First-principles data

HISS+SOC run on tetragonal PdKCsH₄ (100) (I4̄m2), 9.1 Å film finished: ionization energy = 5.64 eV
PBEsol run on orthorhombic CuAg₂Co (Pmm2), manganese on the copper site, 12.5% Mn finished: density of states within about 0.4 eV of the Fermi level = 0.840 states/eV per atom, spin polarisation near the Fermi level = -61.89 %, net spin moment of the cell = 16.61 μB, largest spin moment on one atom = 3.595 μB
r2SCANh run on Cd3Zn4O7 (Cm) finished: computed widest gap near the Fermi level = 1.014 eV, computed gap between filled and empty levels = 1.014 eV
PBEsol run on tetragonal Co₂Mo₄Nb₅Ti (I4mm) finished: transverse speed of sound in a polycrystal = 2.608 km/s, elastic Debye temperature = 352.0 K
r2SCAN run on orthorhombic AlGaMn (Amm2) (remark: doubtful) finished: bulk modulus = 95 GPa
MACE-MPA-0 (machine-learned potential) run on orthorhombic HfScLuO₅ (Cmc2₁), chlorine on the oxygen site (site 2 of 5), 1 in 20 finished: substitution energy = 4.11 eV
r2SCAN+D4 run on monoclinic digallium pentatelluride (C2/m) finished: volume = 32.4 Å³ per atom
PET-OMat-S (machine-learned potential) run on cubic Mn₃Ge (Pm3̄n) finished: formation energy = -0.09 eV per atom
r2SCAN run on ilmenite cobalt titanate finished: formation energy = -2.52 eV per atom; vs lab value: formation enthalpy -1207.5 kJ/mol (trigonal, 298 K)
LDA run on tetragonal Cs₂GeBrCl₄I (I4mm) (remark: doubtful: it includes the strain energy of another functional's geometry) finished: energy of mixing from Cs2GeCl5I and Cs2GeBr5I in the I4mm structure = -0.732 meV/atom
HSE06+D3(BJ) run on monoclinic MoW₂NbS₈ (Pm), ultrathin sheet, 1 layer finished: density of states within about 0.2 eV of the Fermi level = 0.184 states/eV per atom
r2SCAN+SOC run on orthorhombic PtSi₂ (Pnnm) finished: volume = 16.0 Å³ per atom
WC+SOC run on A15 V₃Ge finished: density of states within about 0.4 eV of the Fermi level = 1.303 states/eV per atom
PBEsol run on triclinic Zn₆SiGe₂O₁₂ (P1) finished: volume = 13.0 Å³ per atom
HSE12 run on rhombohedral Bi₂CaLi₂Na₂ (112̄0) (R3̄m), 4.9 Å film finished: computed band gap = 0.95 eV
r2SCAN run on cubic platinum disulfide (Fd3̄m), neutral sulfur vacancy, 24-atom cell, S-rich finished: formation energy = 2.09 eV
RPA@r2SCAN run on Ti2IrRh5 (I4/mmm) finished: formation energy = -0.66 eV per atom
HSE06 run on monoclinic Tl₄SiS₄ (Cc) finished: computed widest gap near the Fermi level = 2.664 eV, computed gap between filled and empty levels = 2.664 eV; vs lab value: Tl4SiS4 (phase not stated): band gap 2.2 eV
HSE06@PBE run on powellite (calcium molybdate) finished: computed band gap = 5.23 eV; vs lab value: band gap 4.5 eV (tetragonal scheelite, single crystal, optical absorption)
BLYP run on TiMnSb (Pnma), (001) surface, 11.7 Å film (remark: doubtful: it includes the strain energy of another functional's geometry) finished: surface energy = 1.15 J/m²
r2SCAN run on Ba2Ir3O8 (C2/m), (110) surface, 5.6 Å film finished: work function = 3.22 eV
HSEsol run on triclinic Ta₂Sc₄B₃C (P1) finished: computed band gap = 0.00 eV
r2SCAN run on monoclinic GaInN₂ (Pc), neutral interstitial hydrogen, 32-atom cell finished: largest shift of a host atom = 0.215 Å
HSE06 run on orthorhombic pentatantalum trisilicide (Fmmm), silver on the tantalum site (11-fold site), 1 in 20 finished: density of states within about 0.4 eV of the Fermi level = 0.261 states/eV per atom
PET-MAD-S 1.6 (machine-learned potential) run on TaNbPd (P4/nmm), neutral Nb-on-Ta antisite, 24-atom cell, from the pure elements finished: formation energy = 0.03 eV
DD-r2SCANH run on HgGa2Se2Te2 (C2), neutral Se vacancy, 35-atom cell finished: computed widest gap near the Fermi level = 1.789 eV, computed gap between filled and empty levels = 1.789 eV
PBEsol run on monoclinic MgCaBa₂N₈ (C2) (remark: doubtful: the cell and its end members may not have kept one structure) finished: energy of mixing from BaCaN4 and BaMgN4 in the C2 structure = 29.46 meV/atom
HSE06 run on hexagonal cobalt (0001) (P6/mmm), 3.2 Å film (remark: doubtful: it includes the strain energy of another functional's geometry) finished: surface energy = 1.61 J/m²; vs lab value: Co (phase not stated): mean surface energy 2.282 J/m² (high temperature, printed temperature unit doubtful)
HISS run on orthorhombic AuZr₂C (Cmcm) finished: computed band gap = 0.00 eV
vdW-DF run on tetragonal SnCd₃Se₄ (I4̄2m), lithium on the tin site, 1 in 4 finished: computed widest gap near the Fermi level = 1.005 eV, computed gap between filled and empty levels = 0.000 eV
PBEsol run on rhombohedral PuCaO₄ (R3̄m), neutral oxygen vacancy (10-fold site), 24-atom cell, from the pure elements finished: formation energy = 1.00 eV
r2SCAN+D3(BJ) run on orthorhombic SnZrS₄ (Pmc2₁), ultrathin sheet, 1 layer finished: ionization energy = 6.92 eV